Calculated properties

At the DD-r²SCANH with spin-orbit coupling level, β-SrCN2 (space group R-3m) (r²SCAN-relaxed geometry) shows a computed least direct gap of 6.79 eV. According to QSGW, Li2ZnSnSe4 (space group Pc) (on the r2SCAN structure) has a computed least direct gap of 3.63 eV. When it is measured, the band gap is 1.87 eV (monoclinic). At the QSGW with the vertex level, alpha-GeS (cell and ions relaxed in r2SCAN+rVV10) shows a computed least direct gap of 1.97 eV. Measurements on it find a smallest direct gap of 1.7 eV (single crystal, 20 K, photoreflectance). According to r²SCAN0, intermetallic FeGa3 (space group P42/mnm) has a computed least direct gap of 2.37 eV. At the PBE0 level, chalcopyrite AgGaSe2 (r²SCAN-relaxed geometry) shows a computed least direct gap of 2.01 eV. In the lab, AgGaSe2 (I-42d) shows a band gap of 1.8 eV. According to HSE06+D3, LiNb3O8 (lithium niobium oxide) (space group P21/c) has a computed least direct gap of 4.81 eV. When it is measured, the band gap is 3.76 eV (powder, diffuse reflectance). At the HSE06 level, KY(TeO3)2 (space group Pnma) shows a computed least direct gap of 4.42 eV. According to HSE06, corrected for spin-orbit coupling, Bi2MoO6 (space group P21/c) has a computed least direct gap of 3.93 eV. According to PBE0, Tl3TaS4 (thallium tantalum sulfide) (space group I-43m) has a computed least direct gap of 4.10 eV. Measurements on Tl3TaS4 (I-43m) find a band gap of 2.7 eV (optical absorption edge). According to HISS, antifluorite K2Te (cell and ions relaxed in r2SCAN+rVV10) has a computed least direct gap of 3.32 eV. According to r²SCANh, CsSc(SeO3)2 (space group Pnma) (r²SCAN-relaxed geometry) has a computed least direct gap of 5.65 eV. In the lab, it shows an optical gap of 5.2 eV (298 K, UV-vis diffuse reflectance). At the B3LYP level, tetragonal scheelite BiVO4 shows a computed least direct gap of 3.88 eV.